First-principles data

Ni3SnBi [P-6m2] / GGA-PBE / electronic density of states near the Fermi level (within about 0.2 eV) 0.614 states/eV per atom
L12 Cu3Au, uniaxial strain ∥ [001]: +3% / GGA-PBEsol / V/N 12.9 Å³ per atom; vs observed: unstrained Cu3Au (Pm-3m): volume 13.08 Å³/atom (diffraction)
Fe4Sr4O11 [#65], -3% uniaxial deformation along [001], cell otherwise fixed / GGA-PBEsol / net magnetization 0.72 μ_B/atom
Nb2CSi [#166] / optB86b-vdW (remark: doubtful: it includes the strain energy of another functional's geometry) / E_f -0.47 eV/atom
ScTaO4 [Cmmm], -1.2% biaxial strain in the (001) plane / GGA-PBE / a-axis lattice constant 6.639 Å / cell length b 6.857 Å / length of lattice vector c 3.159 Å / crystal density 6.694 g cm⁻³ / mean nearest-neighbour (NN) spacing 2.005 Å / distance from oxygen to the closest atom in its first coordination shell 1.959 Å
Ge8SSe7 [#6] / LDA+SOC / electron effective mass 0.22 m_e
LiBO2 [I-42d], -1% uniaxial strain along [001] / GGA-PBEsol / mean transverse strain ε_trans 0.349 %
GeSi5 [#12], uniaxial strain ∥ [010]: +2% / PET-OMAD-S (machine-learned potential) / strain energy 2.986 meV per atom / tension-positive uniaxial stress 2.335 GPa
SbP4TaO10 [#7], under biaxial strain of -1% in the (010) plane / GGA-PBE / a-axis lattice constant 7.796 Å / cell length b 10.19 Å / length of lattice vector c 6.700 Å / crystal density 3.991 g cm⁻³ / mean nearest-neighbour (NN) spacing 1.677 Å / distance from oxygen to the closest atom in its first coordination shell 1.587 Å
Co8GeSi7 [#6] / PET-OMat-S (machine-learned potential) / lowest q = 0 optical phonon frequency ν_opt (minus sign if imaginary) 100.1 1/cm
hexagonal InNi2 [#194] / LAK (remark: doubtful) / electronic density of states near the Fermi level (within about 0.2 eV) 0.609 states/eV per atom
MnSe [R-3m], -1% biaxial strain in the (0001) plane / PBEsol+U (remark: doubtful: it includes the strain energy of another functional's geometry) / strain energy 4.037 meV per atom